NiCaSi2O6 clinopyroxene, +1% axial strain in the [001] direction | r²SCAN | largest on-site spin moment 1.714 μ_B
Sn2SSe3 (P-3m1), P-3m1 order with 25% unlike pairs | PBE+D3(BJ) | density 5.676 g/cm3 | average nearest-neighbor distance 2.689 Å | unit-cell edge length a 3.801 Å | unit-cell parameter c 23.68 Å
Ge3Si3N8 (Imm2), +3% biaxial strain in the (001) plane, other dimensions held | r²SCAN | average nearest-neighbor distance 1.888 Å | shortest N nearest-neighbour distance 1.828 Å | d_max from N to its first coordination shell 2.030 Å
ZrSi3O8 (P2/m) | PBE | polycrystalline shear wave velocity 5.787 km/s | ΘD (elastic) 911.2 K
1T-MnLi2O2, +1% axial strain in the [0001] direction | PBE+U | magnetic moment 1.00 μB per atom
Co3IrGeSi3 (R3), under an applied pressure of 7.5 GPa | PBE (remark: without LO-TO splitting) | highest optical phonon frequency at Γ 414 cm⁻¹
HfSiC2 (P3m1), at the lattice parameters of TiSiC2 | HSE06 | theoretical direct band gap 1.987 eV
Ga3Au3Hf2 (Amm2) | PBEsol | theoretical band-gap energy 0.00 eV
In2CaSiGe (I4mm) | PBEsol | V/N 23.5 Å3/atom
B2 AlNi, -1% equibiaxial strain in (001) | MEAM (force field) | V/N 11.8 Å3/atom [observed: unstrained AlNi (Pm-3m): volume = 11.96 Å³/atom (diffraction)]
Al2S3 (R-3c) | PBE (remark: without LO-TO splitting) | highest optical phonon frequency at Γ 394 cm⁻¹
CdF2, 2D form | PBE0@PBE | theoretical direct band gap 6.704 eV
VSi2 (Cmcm), at the lattice parameters of TiSi2 | PBE | average nearest-neighbor distance 2.513 Å | ⟨d⟩ from the V site to its 10 NNs 2.667 Å
Bi2Se3 (Pnma), -4.5% equibiaxial strain in (010) | PBE+D3(BJ) | electron effective mass 0.20 m_0 [observed: unstrained Bi2Se3 (trigonal, R-3m): electron mass = 0.15 m_e (density-of-states)]
HfSiO4 (F-43m), biaxially strained by +2% in the (001) plane, cell otherwise fixed | PBE | ε(0) 4.0 [observed: unstrained HfSiO4 (amorphous): static permittivity = 11]
zinc-blende SiGe (F-43m), +1.5% biaxial strain in the (001) plane, other dimensions held | GFN1-xTB (tight binding) (remark: without LO-TO splitting) | highest optical phonon frequency at Γ 314 cm⁻¹ [observed: Si0.5Ge0.5 (diamond-type random alloy, Fd-3m): highest zone-centre phonon = 490 cm⁻¹ (film, 300 K, Raman scattering)]
AlYBi2O6 (P4/mmm) | PBEsol | V/N 13.2 Å3/atom
WZrSiN (R3m) | PET-OMat-S (machine-learned potential) | lowest optical-branch frequency at the BZ center (negative for an imaginary mode) 115.8 cm⁻¹
ordered In0.5Al0.5P (P3m1), +3% axial strain in the [1-100] direction | GLLB-SC | electron effective mass 0.42 m_0
GaFe2 (Cmmm), under an applied pressure of 9 GPa | PBEsol | electronic density of states near the Fermi level (within about 0.4 eV) 0.896 states/eV per atom | largest on-site spin moment 1.810 μ_B
Li3EuAl8 (Cmmm) | PBE+U | V/N 19.7 Å3/atom
Ta2HfSi6 (C222) | SCAN | electronic density of states near the Fermi level (within about 0.2 eV) 0.203 states/eV per atom
HfSSe (P3m1), +0.5% biaxial strain in the (0001) plane | PBE0@PBE | theoretical band-gap energy 2.09 eV
ordered W0.25Mo0.75Se0.75Te1.25 (Pm), biaxially strained by +3% in the (001) plane, cell otherwise fixed | LDA | electronic density of states near the Fermi level (within about 0.4 eV) 0.367 states/eV per atom